Pd(IO3)2 (Pbca): theory against experiment

Volume. Calculations give 14.66 Å³/atom with r2SCAN+D4, 16.2 Å³/atom with PBE0, 14.38 Å³/atom with GGA-PBEsol, 14.43 Å³/atom with HSEsol, 13.33 Å³/atom with DFT-LDA, 16.33 Å³/atom with HSE06 hybrid DFT, 15.21 Å³/atom with r2SCAN meta-GGA, 14.36 Å³/atom with vdW-DF3-opt2, 14.98 Å³/atom with r2SCAN0, 17.47 Å³/atom with GGA-PBE, 14.84 Å³/atom with PBE+D3, 15.69 Å³/atom with LAK, 14.89 Å³/atom with SCAN and 14.74 Å³/atom with optB88-vdW. Measurements give 14.76 Å³/atom (293 K, diffraction).